Computed values

[HSE] alpha-BiB3O6: calculated minimum direct band gap = 5.861 eV
[r²SCAN] Sr2MgZn (P4mm): density of states within about 0.2 eV of the Fermi energy = 0.765 states/eV per atom, mean Fermi speed = 4.157 10⁵ m/s, direction-averaged Drude plasma frequency = 3.842 eV, intraband plasma frequency ω_p (E ∥ ab) = 3.858 eV, bare c-axis plasma frequency ω_p,c = 3.810 eV, (ρλ)_avg over directions = 19.28 10⁻¹⁶ Ω m²
[GGA-PBEsol] Cd5MgSe6 (P3m1): lowest optical-branch frequency at the BZ center (negative for an imaginary mode) = 21.40 cm^-1, directionally averaged lattice thermal conductivity κ_L at 300 K = 5.230 W/(m K), 300 K lattice thermal conductivity (LTC) transverse to the c axis = 5.772 W/(m K), directionally averaged lattice thermal conductivity at 300 K without isotope scattering = 5.344 W/(m K)
[optB88-vdW] Rb2Li2SSe (P4mm): volume per atom = 24.8 Å3/atom
[r²SCAN] In2CuAgSeS3 (P1): formation energy from the elements = -0.60 eV/atom
[GGA-PBEsol] MgHg3ZnS5 (R3m) (remark: doubtful: the gap is so narrow that the bands may be crossed or inverted): calculated minimum direct band gap = 0.132 eV
[WC] Al2GaInSb4 (P-4m2): calculated bandgap = 0.37 eV
[MACE-MPA-0 (machine-learned potential)] Cr3Sr2As2O2 (I-4m2), at 4 gigapascals (remark: without LO-TO splitting): highest Γ-point phonon frequency = 508 cm^-1
[HSE] TlLi3 (Fm-3m), (111) in-plane biaxial strain of +1% (remark: without LO-TO splitting): highest Γ-point phonon frequency = 345 cm^-1
[r²SCAN] NiAs-type TiSe, (11-20) in-plane biaxial strain of -2% (remark: doubtful): mean Fermi speed = 2.403 10⁵ m/s
[DFT-LDA] MoGe (Pm-3m), constrained to the MoSi lattice (remark: without LO-TO splitting): highest Γ-point phonon frequency = 240 cm^-1
[HSE] Ga5AlP4As2 (P3m1), -2% uniaxial strain along [11-20]: calculated bandgap = 0.89 eV
[HSE] CsKCa2As2 (P4mm): calculated minimum direct band gap = 2.191 eV
[rVV10] In3GaSe3S (R3m), +1.5% shear strain between [1-100] and [0001] (remark: doubtful: the gap is so narrow that the bands may be crossed or inverted): calculated minimum direct band gap = 0.062 eV
[DFT-LDA] Al5Ag3 (Cmm2): density of states within about 0.2 eV of the Fermi energy = 0.365 states/eV per atom
[GGA-PBEsol] MgHg3S4 (P3m1), +4.5% shear strain between [1-100] and [0001] (remark: doubtful: the gap is so narrow that the bands may be crossed or inverted): calculated bandgap = 0.07 eV
[HSE] Zn2HgMgSe4 (I-42m): bulk modulus B_0 = 55 GPa
[DFT-LDA] BeSnSeTe (P6_3mc): calculated minimum direct band gap = 1.599 eV
[PET-OMAD-S (machine-learned potential)] ε-FeSi-type NiSi: volume per atom = 11.2 Å3/atom [expt.: NiSi (Pnma): volume = 12.10 Å³/atom (diffraction)]
[HSE] Be (P6_3/mmc): calculated bandgap = 0.00 eV [expt.: band gap = 0 eV (a metal, no gap)]
[vdW-DF] Al7Ru (P4/mmm): volume per atom = 16.0 Å3/atom
[GW (G0W0 from r2SCAN)] ZrTi2Ni3Si3 (P3m1): calculated bandgap = 1.30 eV
[GGA-PBEsol] Al5N2As3 (R3m): density of states within about 0.2 eV of the Fermi energy = 0.102 states/eV per atom
[GGA-PBEsol] Au4Rh4Pt (I4/mmm): spin polarization near the Fermi level = -9.64 %, Hill shear modulus = 66.25 GPa, VRH Young's modulus = 180.7 GPa, C11 = 323.3 GPa, C12 = 144.8 GPa, C13 = 193.6 GPa
[r²SCAN] Al2Cu2SSe3 (C2) (remark: without LO-TO splitting): highest Γ-point phonon frequency = 412 cm^-1
[evGW0@PBEsol] wurtzite MgSe (P6_3mc), (10-10) in-plane biaxial strain of +1.2%: calculated minimum direct band gap = 4.213 eV [expt.: unstrained MgSe (zinc blende, F-43m): band gap = 4.05 eV (300 K)]
[DFT-LDA] hexagonal LiO (P6_3/mmc), +3% shear deformation between [0001] and [11-20]: calculated bandgap = 2.07 eV [expt.: unstrained LiO (P63/mmc): optical gap = 3.0 eV (powder, 295 K, UV/Vis diffuse reflectance)]
[Stillinger-Weber (force field)] Cd5S3Te2 (I-4m2), -1.5% uniaxial strain along [001]: E(ε) − E(0) = 1.201 meV per atom, tension-positive uniaxial stress = -0.904 GPa
[r²SCAN] SrIrNiP2 (I-4m2), on the lattice of CaIrNiP2: density of states within about 0.2 eV of the Fermi energy = 0.617 states/eV per atom, direction-averaged Drude plasma frequency = 3.367 eV, intraband plasma frequency ω_p (E ∥ ab) = 2.970 eV, bare c-axis plasma frequency ω_p,c = 4.047 eV, (ρλ)_avg over directions = 16.97 10⁻¹⁶ Ω m², ρ_0λ within the basal plane = 20.14 10⁻¹⁶ Ω m²
[r²SCAN] MgPb3Sn2S6 (C2/m), at 4 GPa: volume per atom = 23.1 Å3/atom
[r²SCAN] Cu2ThSr2S5 (C2/m): formation energy from the elements = -1.79 eV/atom
[HISS] CaSrRa2Br8 (C2/m), ε_[010] = +2%, uniaxial: calculated bandgap = 5.60 eV